| formula | symmetry | system | theory | result | measured |
|---|---|---|---|---|---|
| monoclinic Ga<sub>6</sub>SbPTe<sub>4</sub> | C2/m, monoclinic | - | PET-MAD-S 1.6 (machine-learned potential) | lowest optical phonon at the zone centre (negative if imaginary) 29.30 cm⁻¹ | - |
| tetragonal ordered Hf<sub>0.5</sub>Zr<sub>0.5</sub>O<sub>2</sub> | P-4m2, tetragonal | - | PW91 | computed band gap 4.27 eV | - |
| monoclinic zirconium disulphide (ZrS<sub>2</sub>) | P2<sub>1</sub>/c, monoclinic | - | PBEsol | shear modulus (Hill average) 38.60 GPa; Young's modulus (Hill average) 97.82 GPa; Poisson's ratio (Hill average) 0.267; longitudinal speed of sound in a polycrystal 5.297 km/s; transverse speed of sound in a polycrystal 2.987 km/s | - |
| trigonal ordered GaTe<sub>0.5</sub>Se<sub>0.5</sub> | P3m1, trigonal | +1.6% isotropic strain within the (0001) plane | r2SCAN+D3(BJ) | lattice constant a 3.983 Å; lattice constant c 32.61 Å; density 5.131 g/cm³; mean distance to the nearest neighbour 2.506 Å; shortest distance from Ga to its first shell of neighbours 2.419 Å; longest distance from Ga to its first shell of neighbours 2.641 Å | - |
| monoclinic ordered W<sub>0.5</sub>Mo<sub>0.5</sub>O<sub>2</sub> | Cm, monoclinic | - | RPBE | hole mass (harmonic mean over directions) 0.486 m_e | - |
| monoclinic PbCd<sub>5</sub>S<sub>2</sub>Se<sub>4</sub> | Cm, monoclinic | under uniaxial strain of +1.5% in the [010] direction, other dimensions fixed | LDA | computed band gap 0.52 eV | - |
| rhombohedral K<sub>2</sub>BiSbO<sub>6</sub> | R3, rhombohedral | -3% isotropic strain within the (10-10) plane | PBEsol | volume 15.9 Å³ per atom | - |
| monoclinic ordered Ga<sub>1.5</sub>Al<sub>0.5</sub>O<sub>3</sub> | Cm, monoclinic | -1% isotropic strain within the (001) plane | GFN1-xTB (tight binding) | energy relative to the unstrained cell 1.789 meV/atom; mean in-plane stress, positive in tension -2.632 GPa | - |
| La2TiGaO6 | P4/mmm | at 5 GPa | r2SCAN+D3(BJ)-ATM | largest spin moment on one atom 0.385 μB | - |
| corundum-type diindium trioxide | R-3c, rhombohedral | - | PBEsol | volume 12.7 Å³ per atom | volume 12.61 Å³/atom (diffraction) |
| B2 MgAg | - | +1.5% uniaxial deformation along [110] | PBE | density 5.888 g/cm³; mean distance to the nearest neighbour 2.883 Å; shortest distance from Mg to its first shell of neighbours 2.883 Å; longest distance from Mg to its first shell of neighbours 2.904 Å; mean transverse strain -0.442 % | unstrained MgAg (beta', Pm-3m): density 6.013 g/cm³ (single crystal, 350 K) |
| rhombohedral InAlO<sub>3</sub> | R32, rhombohedral | +2% isotropic strain within the (10-10) plane | PBEsol | volume 10.8 Å³ per atom | - |
| NaCuO | P4/mmm | - | PBE | highest zone-centre vibration of the computed cell 737.8 cm⁻¹ | - |
| orthorhombic Cs<sub>2</sub>CoAsI | Ima2, orthorhombic | - | PBE | density of states within about 0.2 eV of the Fermi level 0.629 states/eV per atom | - |
| trigonal InScO<sub>3</sub> | P3m1, trigonal | - | PBEsol | formation energy -2.54 eV per atom | - |
| monoclinic zirconium(IV) silicate (ZrSiO<sub>4</sub>) | C2, monoclinic | - | PBE | volume 23.7 Å³ per atom | ZrSiO4 (I41/amd): volume 10.90 Å³/atom (diffraction) |